With HSE06, we obtain for Cs$_{2}$AgAuCl$_{6}$ (space group #139) a net magnetic moment μ of 0.00 μB per atom.

With r2SCAN+rVV10, we obtain for K2CoO2 (space group I4/mmm) (remark: the magnetic order is undecided) a net magnetic moment μ of 0.60 μB per atom.

With r²SCAN, we obtain for cupric fluoride (space group #33) a net magnetic moment μ of 0.00 μB per atom.

With r2SCAN+rVV10, we obtain for PbGeTe$_{2}$ (space group #160) a net magnetic moment μ of 0.00 μB per atom.

With r²SCAN, we obtain for VNiPt2 (space group I4/mmm) a net magnetic moment μ of 0.00 μB per atom.

In the lab, VI3 (R-3) shows a saturation moment per atom of 0.3 μB (magnetization). Calculations on vanadium triiodide (space group #193) with r2SCAN+rVV10 (remark: the magnetic order is undecided) yield a net magnetic moment μ of 0.50 μB per atom.

Calculations on La$_{8}$Ni$_{2}$Sb$_{5}$ (space group #1) with r²SCAN yield a net magnetic moment μ of 0.00 μB per atom.

Calculations on Rb$_{3}$FeCl$_{5}$ (space group #63) with r2SCAN+rVV10 (remark: the magnetic order is undecided) yield a net magnetic moment μ of 0.44 μB per atom.

Calculations on RbAuBr$_{3}$Cl (space group #7) with r2SCAN+rVV10 yield a net magnetic moment μ of 0.00 μB per atom.

With r²SCAN, we obtain for CaNi4Cu (space group P-6m2) a net magnetic moment μ of 0.30 μB per atom.

With r²SCAN, we obtain for YbGa$_{4}$ (space group #12) a net magnetic moment μ of 0.00 μB per atom.

Calculations on Ba$_{2}$AgCoS$_{4}$ (space group #11) with r2SCAN+rVV10 yield a net magnetic moment μ of 0.00 μB per atom.

With r²SCAN, we obtain for bismuth metasilicate (space group #2) a net magnetic moment μ of 0.00 μB per atom.

With rev-vdW-DF2, we obtain for strontium fluoroiodide (space group #166) a net magnetic moment μ of 0.00 μB per atom.

Calculations on Zr$_{5}$Pb$_{3}$B (space group #193) with r²SCAN yield a net magnetic moment μ of 0.00 μB per atom.

Calculations on Li$_{5}$Mn$_{3}$P$_{4}$ (space group #121) with r²SCAN (remark: the magnetic order is undecided) yield a net magnetic moment μ of 0.33 μB per atom.